Computed values

compound  symmetry  theory  remark  result  measured
inverse spinel iron orthotitanate  #74  rev-vdW-DF2  -  volume 10.6 Å³ per atom  Fe2TiO4 (Fd-3m): volume = 11.14 Å³/atom (diffraction)
FeSi-type osmium monosilicide  #198  PET-OMATPES (a learned potential that was trained on r2SCAN), at its own relaxed structure and not DFT's  -  volume 13.5 Å³ per atom  volume = 13.22 Å³/atom (diffraction)
Fe₄O₅  #63  r2SCAN+D3  -  energy of formation -1.52 eV per atom  -
Cs₂ZnGe₃Se₈  #19  BLYP  it relaxed far from the starting structure  energy of formation -0.67 eV per atom  -
ytterbium telluride  #225  r2SCAN+D4  without LO-TO splitting  top optical phonon 120 cm⁻¹  zone-centre TO phonon = 98 cm⁻¹ (IR)
pyrite FeS2  Pa-3  PBE0  -  Debye temperature 727 K  Debye temperature = 637 K (calorimetric, near 0 K, from T^3 law)
tetragonal Mn2Sb  P4/nmm  r2SCAN+D4  -  spin moment of Mn 4.20 μB  ordered moment = 2.13 μB (single crystal, for Mn, single-crystal neutron diffraction extrapolated to 0 K)
Ta₄AlC₃ MAX phase  -  r2SCAN+D3  -  elastic constant C33 457 GPa; elastic constant C44 150 GPa; elastic constant C66 179 GPa  -